DFT results

1. CaHgPH in R-3m: AM05 harmonic average of the effective mass of holes over crystal directions 0.242 m_e
2. orthorhombic calcium manganese oxide CaMn2O5 in Pmmn, No. 59: HSE06 (remark: not the ground state) theoretical Eg 1.40 eV
3. NaP3O8 in C2/m: DD-r2SCANH E_onset (α = 10 μm⁻¹) 10.49 eV, spectral reflectance at 589 nm 4.292 %, optical constant n at 589 nm 1.523, optical constant k at λ = 589 nm 0.000, optical constant n at 193 nm 1.589, optical constant k at λ = 193 nm 0.000
4. orthorhombic zirconium titanium nitride ZrTi7N4 in Amm2, No. 38, +0.8% [100] uniaxial strain: r2SCAN a-axis lattice constant 6.178 Å, b-axis length 6.990 Å, unit-cell parameter c 7.156 Å, crystal density 5.183 g/cm^3, mean nearest-neighbor separation 2.079 Å, shortest N–neighbor distance in the first coordination shell 2.042 Å
5. orthorhombic Pb2GeMgTe4 in Cmmm, No. 65, at 4 GPa: PBEsol theoretical Eg 0.00 eV
6. tetragonal lanthanum palladium indium silicide LaPdIn2Si in I4mm, No. 107: r2SCAN a-axis lattice constant 4.438 Å, unit-cell parameter c 11.43 Å, crystal density 7.420 g/cm^3, mean nearest-neighbor separation 2.656 Å, shortest Si–neighbor distance in the first coordination shell 2.320 Å, longest Si–X distance (X = first-shell neighbor) 2.320 Å
7. triclinic CsRb3Cd4O2Te4 in P1, No. 1: PBEsol electron band mass 0.18 m_e
8. GaSiP in R3m: HSE06 average volume per atom 20.3 A^3/atom
9. orthorhombic lanthanum ruthenium germanide LaRu2Ge in Cmcm, No. 63: PET-MAD-S 1.6 (machine-learned potential) formation energy -0.50 eV per atom
10. rhombohedral cadmium zinc oxide CdZn3O4 in R-3m, No. 166: HSE06 theoretical Eg 1.90 eV [experiment: CdZn3O4 (alloy, P63mc): band gap 2.46 eV (film, near-band-edge luminescence)]
11. tetragonal Pt-Rh-Ni-Al compound PtRhNiAl3 in P4mm, No. 99, -1.2% [110] uniaxial strain: HSE06 theoretical Eg 0.00 eV
12. orthorhombic Ti-Ru-Al compound TiRu4Al3 in Fmmm, No. 69: r2SCAN (remark: doubtful: the average over energy may be far from the value at the Fermi level itself, and can even change the other way) average DOS within approximately ±0.4 eV of the Fermi level 0.649 states/eV per atom
13. Li3ScAs2 in P-3m1: HSE12 theoretical Eg 0.48 eV
14. tetragonal Ir-Ni-Cu compound IrNi5Cu4 in P4/mmm, No. 123: PET-OMat-S (machine-learned potential) arithmetic mean of the Voigt and Reuss shear moduli 77.99 GPa, Hill Young's modulus EH 205.7 GPa, elastic tensor component C11 305.5 GPa, elastic tensor component C12 112.1 GPa, elastic tensor component C13 164.5 GPa, elastic tensor component C33 214.2 GPa
15. trigonal lithium manganese oxide Li14Mn2O9 in P-3, No. 147, (0001) in-plane biaxial strain of +3%: SCAN+rVV10 highest spin moment of any atom 4.307 Bohr magnetons
16. monoclinic Y-Ag-Al compound Y3Ag4Al2 in C2/m, No. 12: LDA lowest Γ-point phonon frequency excluding acoustic modes (imaginary reported as negative) 36.31 cm⁻¹